PET-OMat-S (machine-learned potential) run on cubic perovskite lanthanum cobaltate finished: average volume per atom = 11.3 Å3/atom; vs experiment: volume = 11.15 Å³/atom (diffraction)